DFT-r2SCAN run on Ca4FeNi2C5 (calcium iron nickel carbide) (C2/m) (remark: not the ground state; doubtful) finished: shear modulus (Hill average) = 33.51 GPa, Young's modulus (Hill average) = 88.09 GPa, Poisson's ratio (Hill average) = 0.315, longitudinal speed of sound in a polycrystal = 6.028 km/s, transverse speed of sound in a polycrystal = 3.135 km/s, elastic Debye temperature = 414.7 K
MACE-MPA-0+D3(BJ) (machine-learned potential) run on Ca6SiGeO2 (Fm-3m) finished: shear modulus (Hill average) = 46.87 GPa, Young's modulus (Hill average) = 112.6 GPa, highest zone-centre vibration of the computed cell = 366.5 cm⁻¹, Poisson's ratio (Hill average) = 0.201, longitudinal speed of sound in a polycrystal = 6.511 km/s, transverse speed of sound in a polycrystal = 3.982 km/s
DFT-PBEsol run on Pb4SnS2Se3 (R-3m) finished: shear modulus (Hill average) = 31.64 GPa, Young's modulus (Hill average) = 79.93 GPa, elastic constant C11 = 96.44 GPa, elastic constant C12 = 28.59 GPa, elastic constant C13 = 43.76 GPa, elastic constant C33 = 81.23 GPa
MACE-MPA-0 (machine-learned potential) run on Bi2Sb2AsP3 (Cm) finished: shear modulus (Hill average) = 14.76 GPa, Young's modulus (Hill average) = 39.04 GPa, highest zone-centre vibration of the computed cell = 225.8 cm⁻¹, energy of mixing from BiSbAs2 and BiSbP2 in the Pm structure = 0.593 meV/atom, Poisson's ratio (Hill average) = 0.322, longitudinal speed of sound in a polycrystal = 2.930 km/s
SevenNet-l3i5+D3(BJ) (machine-learned potential) run on HfZrSe10 (hafnium zirconium selenide) (Amm2) finished: shear modulus (Hill average) = 7.68 GPa, Young's modulus (Hill average) = 21.07 GPa, highest zone-centre vibration of the computed cell = 269.3 cm⁻¹, energy of mixing from ZrSe5 and HfSe5 in the Cmcm structure = 0.277 meV/atom, Poisson's ratio (Hill average) = 0.371
SevenNet-0 (machine-learned potential) run on Ir5RhSn8 (P1) finished: shear modulus (Hill average) = 28.13 GPa, Young's modulus (Hill average) = 78.32 GPa, highest zone-centre vibration of the computed cell = 182.1 cm⁻¹, energy of mixing from Rh3Sn4 and Ir3Sn4 in the C2/m structure = -1.931 meV/atom, Poisson's ratio (Hill average) = 0.392, longitudinal speed of sound in a polycrystal = 3.691 km/s
MACE-MPA-0 (machine-learned potential) run on intermetallic Ba4Mg3 (I4/mmm) finished: shear modulus (Hill average) = 8.52 GPa, Young's modulus (Hill average) = 21.58 GPa, elastic constant C11 = 25.70 GPa, elastic constant C12 = 8.76 GPa, elastic constant C13 = 12.70 GPa, elastic constant C33 = 19.03 GPa
Stillinger-Weber (force field) run on Cd3Zn3Te2S2Se2 (Cm) finished: shear modulus (Hill average) = 30.88 GPa, Young's modulus (Hill average) = 79.79 GPa, highest zone-centre vibration of the computed cell = 417.8 cm⁻¹, energy of mixing from Cd3Zn3S4Se2 and Cd3Zn3Te4Se2 in the Cm structure = 19.72 meV/atom, Poisson's ratio (Hill average) = 0.292, longitudinal speed of sound in a polycrystal = 4.421 km/s
DFT-r2SCAN run on InSb (indium antimonide) finished: shear modulus (Hill average) = 21.76 GPa, Young's modulus (Hill average) = 55.79 GPa, elastic constant C11 = 62.19 GPa, elastic constant C12 = 32.88 GPa, elastic constant C44 = 28.37 GPa, Poisson's ratio (Hill average) = 0.282; vs experiment: shear modulus = 23 GPa (isotropic average), Young's modulus = 61.9 GPa (zincblende, isotropic polycrystal average), C11 = 67.2 GPa (ZnS type, single crystal, adiabatic), C12 = 36.7 GPa (ZnS type, single crystal, adiabatic), C44 = 30.2 GPa (single crystal, 300 K), Poisson's ratio = 0.27 (sphalerite)
PET-MAD-S 1.6+D3(BJ) (machine-learned potential) run on CaPS3 (R-3) finished: shear modulus (Hill average) = 14.35 GPa, Young's modulus (Hill average) = 36.13 GPa, elastic constant C11 = 71.58 GPa, elastic constant C12 = 25.13 GPa, elastic constant C13 = 7.14 GPa, elastic constant C33 = 30.01 GPa
DFT-PBEsol run on cubic SrSnO3 (Pm-3m) finished: shear modulus (Hill average) = 94.44 GPa, Young's modulus (Hill average) = 236.2 GPa, elastic constant C11 = 310.0 GPa, elastic constant C12 = 81.63 GPa, elastic constant C44 = 83.16 GPa, Poisson's ratio (Hill average) = 0.251
DFT-PBEsol run on KHgS (potassium mercury sulfide) (C2/m) finished: shear modulus (Hill average) = 10.55 GPa, Young's modulus (Hill average) = 28.36 GPa, Poisson's ratio (Hill average) = 0.345, longitudinal speed of sound in a polycrystal = 2.853 km/s, transverse speed of sound in a polycrystal = 1.389 km/s
DFT-PBEsol run on Zn4SSePo2 (I-42m) finished: shear modulus (Hill average) = 22.54 GPa, Young's modulus (Hill average) = 59.35 GPa, elastic constant C11 = 74.20 GPa, elastic constant C12 = 44.98 GPa, elastic constant C13 = 43.71 GPa, elastic constant C33 = 72.56 GPa
MACE-MPA-0 (machine-learned potential) run on Sc4In4Te7Se (R3m) finished: shear modulus (Hill average) = 17.51 GPa, Young's modulus (Hill average) = 43.42 GPa, elastic constant C11 = 52.01 GPa, elastic constant C12 = 14.41 GPa, elastic constant C13 = 16.19 GPa, elastic constant C33 = 52.60 GPa
EAM (force field) run on intermetallic PdFe5Pt (Cm) finished: shear modulus (Hill average) = 78.21 GPa, Young's modulus (Hill average) = 208.4 GPa, highest zone-centre vibration of the computed cell = 312.0 cm⁻¹, Poisson's ratio (Hill average) = 0.333, longitudinal speed of sound in a polycrystal = 5.196 km/s, transverse speed of sound in a polycrystal = 2.603 km/s
PET-OMAD-S (machine-learned potential) run on MgPd5Zn2 (I4/mmm) finished: shear modulus (Hill average) = 51.76 GPa, Young's modulus (Hill average) = 138.9 GPa, elastic constant C11 = 214.8 GPa, elastic constant C12 = 90.18 GPa, elastic constant C13 = 135.2 GPa, elastic constant C33 = 166.4 GPa
DFT-r2SCAN run on intermetallic IrRhZnIn (P-43m) finished: shear modulus (Hill average) = 84.84 GPa, Young's modulus (Hill average) = 222.8 GPa, elastic constant C11 = 281.8 GPa, elastic constant C12 = 157.3 GPa, elastic constant C44 = 104.4 GPa, Poisson's ratio (Hill average) = 0.313
PET-OMAD-S (machine-learned potential) run on Y5HfN6 (C2/m) finished: shear modulus (Hill average) = 137.4 GPa, Young's modulus (Hill average) = 333.2 GPa, Poisson's ratio (Hill average) = 0.213, longitudinal speed of sound in a polycrystal = 7.240 km/s, transverse speed of sound in a polycrystal = 4.374 km/s, elastic Debye temperature = 602.8 K
PET-OMat-S (machine-learned potential) run on intermetallic La2Pd4InAl (P-3m1) finished: shear modulus (Hill average) = 28.07 GPa, Young's modulus (Hill average) = 75.40 GPa, elastic constant C11 = 133.8 GPa, elastic constant C12 = 76.44 GPa, elastic constant C13 = 53.31 GPa, elastic constant C33 = 102.3 GPa
DFT-PBEsol run on BaMnPtO6 (barium manganese platinum oxide) (P312) finished: shear modulus (Hill average) = 36.82 GPa, Young's modulus (Hill average) = 98.38 GPa, elastic constant C11 = 203.1 GPa, elastic constant C12 = 117.8 GPa, elastic constant C13 = 57.97 GPa, elastic constant C33 = 106.6 GPa
PET-MAD-S 1.6 (machine-learned potential) run on Pb5SSe2Te2 (C2/m) finished: shear modulus (Hill average) = 22.17 GPa, Young's modulus (Hill average) = 57.12 GPa, elastic constant C11 = 72.72 GPa, elastic constant C12 = 25.42 GPa, elastic constant C13 = 36.35 GPa, elastic constant C33 = 62.89 GPa
PET-OMat-S (machine-learned potential) run on La4PdPt7Ag2Ga6 (I-42m) finished: shear modulus (Hill average) = 21.43 GPa, Young's modulus (Hill average) = 60.17 GPa, highest zone-centre vibration of the computed cell = 238.0 cm⁻¹, energy of mixing from La2Pd4AgGa3 and La2Pt4AgGa3 in the P-4m2 structure = -6.292 meV/atom, Poisson's ratio (Hill average) = 0.404, longitudinal speed of sound in a polycrystal = 3.484 km/s
PET-OMat-S (machine-learned potential) run on BaMnAl3 (Pm-3m) finished: shear modulus (Hill average) = 46.49 GPa, Young's modulus (Hill average) = 112.4 GPa, elastic constant C11 = 171.8 GPa, elastic constant C12 = 10.66 GPa, elastic constant C44 = 31.62 GPa, Poisson's ratio (Hill average) = 0.209
rVV10 run on YSc2H3I6 (Cm) finished: shear modulus (Hill average) = 15.82 GPa, Young's modulus (Hill average) = 40.48 GPa, energy of mixing from ScHI2 and YHI2 in the R3m structure = 7.018 meV/atom, Poisson's ratio (Hill average) = 0.279